Within PBEsol, Li2CaSiO4 [P3121] is found to have a calculated direct band gap of 5.004 eV.

ScPb2SbO6 [P4/mmm] (at 2 GPa) was studied in r2SCAN, where its calculated direct band gap equals 2.653 eV.

Within PBEsol, HgMgSe2 [Pm] (+1% biaxial strain in the (001) plane, other dimensions held) is found to have a calculated direct band gap of 0.404 eV.

Within PBEsol, CdO8W2Zn [P2] (+1% uniaxial strain along [010]) is found to have a calculated direct band gap of 2.934 eV.

Within LDA, HfO8Si2Zr [I-4m2] (-4.5% biaxial strain in the (001) plane) is found to have a calculated direct band gap of 5.554 eV.

Mo4S3Se5 [P3m1] (P3m1 order with 15% unlike pairs) was studied in HSE06@PBE, where its calculated direct band gap equals 1.712 eV.

Mg2S4Sn [Pnma] (+2.4% uniaxial strain along [010]) was studied in HSE06@PBE, where its calculated direct band gap equals 3.055 eV. As measured, unstrained Mg2S4Sn (orthorhombic, Pnma) has a band gap of 2.05 eV (approximate).

KLiO6Ta2 [Pmm2] (+1.6% uniaxial strain along [010]) was studied in PBE, where its calculated direct band gap equals 2.238 eV.

AlInO3 [I4/mcm] (on the lattice of YAlO3) was studied in HSE06@PBE, where its calculated direct band gap equals 1.682 eV.

Within r2SCAN, Al2AsSb [P3m1] (+1% uniaxial strain along [0001]) is found to have a calculated direct band gap of 0.680 eV.

antifluorite lithium oxide (-0.8% biaxial strain in the (111) plane) was studied in r2SCAN, where its calculated direct band gap equals 6.003 eV.

Cs2AuInCl6 [Pmn21] (at 4 GPa) was studied in revPBE, where its calculated direct band gap equals 1.139 eV.

Within HSE06@PBE, MgO2Zn [P3m1] (+3.6% uniaxial strain along [0001]) is found to have a calculated direct band gap of 3.342 eV. Measurements on MgO2Zn (alloy, P63mc) find a band gap of 4.5 eV (film).

Ca2GaO6Ta [I4/m] (on the lattice of Sr2GaTaO6) was studied in HSE06@PBE, where its calculated direct band gap equals 5.791 eV.

lithium metaarsenate [R-3c] (+1.5% biaxial strain in the (0001) plane, other dimensions held) was studied in RPBE, where its calculated direct band gap equals 2.556 eV.

Within HSE06@PBE, Mg2CdHgTe4 [Cm] (+2% biaxial strain in the (010) plane) is found to have a calculated direct band gap of 1.428 eV.